Calculated properties

GGA-PBEsol run on trigonal KTlCl2 (space group P-3m1, no. 164), using the KTlBr2 cell parameters finished: lowest ω_opt(Γ) (< 0 if imaginary) = 15.56 cm^-1, average ε∞ = 3.007, polarization-averaged long-wavelength refractive index = 1.734, extraordinary minus ordinary refractive index = -0.017
GGA-PBE run on tetragonal Hf2Zr3O10 (space group I4/mmm, no. 139), -0.5% (001) biaxial strain finished: average volume per atom = 11.0 Å^3/atom
GGA-PBEsol run on hexagonal BaTaO3 (space group P63/mmc, no. 194) finished: formation energy from the elements = -2.88 eV per atom
optB88-vdW run on trigonal NbSSe (space group P-3m1, no. 164) finished: average volume per atom = 21.6 Å^3/atom
MACE-MPA-0 (machine-learned potential) run on cubic GdY3Ni4Sb4 (space group P-43m, no. 215) finished: isotropic aggregate VP = 4.822 km/s, aggregate shear-wave velocity VS = 2.744 km/s, θD from elastic constants = 325.5 K
r²SCAN+SOC run on cubic Pt7Au (space group Fm-3m, no. 225) finished: average volume per atom = 15.5 Å^3/atom
GGA-PBE run on rhombohedral lithium nitrate (LiNO3) (space group R3m, no. 160) (remark: without LO-TO splitting) finished: top zone-centre optical mode = 1364 cm^-1; vs experiment: LiNO3 (R-3c): highest zone-centre phonon 1385 cm⁻¹ (single crystal, polarized Raman spectroscopy)
GGA-PBEsol run on HfVCSi (space group R3m) finished: formation energy from the elements = -0.55 eV per atom